Computed values

PET-OMAD-S (machine-learned potential) gives HfZr$_{2}$Ag$_{3}$ (space group I4/mmm) an atomic volume of 18.9 Å^3/atom. TM predicts that FeIrAs (space group P-62m) has an atomic volume of 14.0 Å^3/atom. rev-vdW-DF2 gives CuO$_{2}$ (space group Cmcm) an atomic volume of 9.4 Å^3/atom. In experiments on CuO2 (Fmmm), the volume is 18.93 Å³/atom (diffraction). r²SCAN predicts that Ag3Ga2BiSe6 (space group C2/m) has an atomic volume of 21.8 Å^3/atom. r²SCAN predicts that Ga4AlSb2As3 (space group Imm2) has an atomic volume of 25.2 Å^3/atom. PBEsol gives Mg2LiAlSe4 (space group I-42m) an atomic volume of 24.6 Å^3/atom. PBEsol predicts that V$_{4}$Mo$_{3}$Ru$_{2}$ (space group P$\bar{3}$m1) (pressure: 4 GPa) has an atomic volume of 13.6 Å^3/atom. PET-MAD-S 1.6 (machine-learned potential) predicts that In$_{3}$Ga$_{4}$Sb$_{3}$As$_{4}$ (space group R3m) (under biaxial strain of -2% in the (10$\bar{1}$0) plane) has an atomic volume of 27.1 Å^3/atom. r²SCAN gives SrIr$_{2}$Si$_{2}$ (space group I4/mmm) an atomic volume of 17.9 Å^3/atom. MACE-MPA-0 (machine-learned potential) predicts that Pt3Ge (space group I4/mcm) (at 6 GPa) has an atomic volume of 15.1 Å^3/atom. PET-OMat-S (machine-learned potential) gives Ru$_{2}$Ir$_{9}$Co (space group P4/mmm) (under biaxial strain of +2.4% in the (001) plane) an atomic volume of 14.5 Å^3/atom. r²SCAN predicts that Zr$_{2}$CoZn (space group P4/mmm) (remark: not the ground state; doubtful) has an atomic volume of 17.1 Å^3/atom. r²SCAN predicts that Zr2TiV6Mn3 (space group Immm) (-0.5% uniaxial strain along [001]) has an atomic volume of 14.2 Å^3/atom. MACE-MPA-0 (machine-learned potential) predicts that Be$_{2}$Zn$_{3}$SSe$_{4}$ (space group R3m) has an atomic volume of 20.6 Å^3/atom. PBEsol predicts that PtAu$_{5}$ (space group P$\bar{6}$2m) (under uniaxial strain of -3% in the [1$\bar{1}$00] direction) has an atomic volume of 16.5 Å^3/atom. PBEsol predicts that MgSc$_{2}$Se$_{4}$ (space group I$\bar{4}$) has an atomic volume of 28.5 Å^3/atom.